crystal  symmetry  case  method  remark  E_form [eV per atom]  lab value
NbS₄Sn  P2/m  2D form, 1 ML  DFT (PBE)  doubtful: it includes the strain energy of another functional's geometry  -0.58  -
AlAs₂Ga₂Sb  Cm  -  r2SCAN meta-GGA  doubtful: it includes the strain energy of another functional's geometry  -0.40  -
FeB-type hafnium monosilicide  Pnma  -  DFT-LDA  doubtful: it includes the strain energy of another functional's geometry  -0.89  formation enthalpy -34 kcal/mol (298 K, listed as formation energy)
TiW₆  C2/m  -  SevenNet-l3i5 (machine-learned potential)  -  -0.03  -
CN₄Zr₅  R3̄m  -  MACE-MPA-0 (machine-learned potential)  -  -1.60  -
rock-salt TiC  Fm-3m  -  MACE-MPA-0 (machine-learned potential)  -  -0.88  formation enthalpy -179.6 kJ/mol (B1, 298 K)
Ta5NbC6  P2/m  -  optB86b-vdW  doubtful: it includes the strain energy of another functional's geometry  -0.68  -
Ni₂Pd  P3̄m1  -  DFT (PBE)  -  0.07  -
BiS₃Sb  C2/m  2D form, 1 ML  PBEsol+D3  doubtful: it includes the strain energy of another functional's geometry  -0.37  -
ordered In₀.₄Ga₀.₄Al₀.₂P  Cm  -  PET-OMAD-S (machine-learned potential)  -  -0.34  -
Rb2HfF6  P-3m1  -  PET-MAD-S 1.6 (machine-learned potential)  -  -3.73  -
AuCu3-type lanthanum tristannide  -  -  vdW-DF  doubtful: it includes the strain energy of another functional's geometry  -0.42  formation enthalpy -242.8 kJ/mol, or -0.6291 eV/atom (powder, direct calorimetry)
FeNi₃PtY  P6̄m2  -  DFT (PBEsol)  -  -0.33  -
ordered Hf₀.₈₇₅Zr₀.₁₂₅C  C2/m  -  DFT (PBEsol)  doubtful: it includes the strain energy of another functional's geometry  -1.00  -
NbPtS₂Se₄Sn  -  2D form  DFT (PBEsol)  -  -0.49  -
LaOI (lanthanum oxyiodide)  P4/nmm  2D form, 1 ML  PBE+D3(BJ)  -  -2.96  -
ordered Ta₀.₅Nb₀.₅W  P2/m  -  AM05  doubtful: it includes the strain energy of another functional's geometry  -0.06  -
BaZrS₃ (barium zirconium sulfide)  P3m1  -  DFT (PBEsol)  -  -1.64  -
Cs2RbTaO8  I-42m  -  DFT-LDA  -  -1.72  -
ordered Mg₀.₅Zn₀.₅SiO₃  Cm  -  DFT (PBE)  -  -2.39  -
GeTe (germanium telluride)  Pnma  -  DFT (PBE)  -  -0.08  GeTe (R3m): formation enthalpy -49.5 kJ/mol (powder, 298 K)
IrPt2NiAl4  Pmm2  -  PET-OMat-S (machine-learned potential)  -  -0.85  -
Au₂CuSc₃Si₃  Amm2  -  PET-OMAD-S (machine-learned potential)  -  -0.81  -
ordered W₀.₂₅Mo₀.₇₅Se₀.₂₅Te₁.₇₅  P3m1  -  DFT-LDA  doubtful: it includes the strain energy of another functional's geometry  -0.24  -
K3P  P63/mmc  -  RPBE  doubtful: it includes the strain energy of another functional's geometry  -0.13  -
InSbSe₃  R3m  -  PBEsol+D3(BJ)  -  -0.38  -
NiAs-type aluminum arsenide  P6₃/mmc  -  DFT (PBEsol)  -  -0.26  AlAs (F-43m): formation enthalpy -120 kJ/mol (298 K, thermochemical tables)
ordered Bi₂S₁.₅Te₁.₅  C2/m  -  PBE+D3(BJ)  -  -0.30  -
Hf₃S₄Se₂  Cm  2D form, 1 ML  PBE+D3(BJ)  -  -1.48  -
CaCd₃Cl₁₂Rb₄  Im3̄m  -  DFT-LDA  -  -1.82  -
Pb3SnO4  Pm  -  DFT-LDA  -  -1.26  -
thortveitite-type indium disilicate  -  -  LAK  doubtful: it includes the strain energy of another functional's geometry  -2.63  -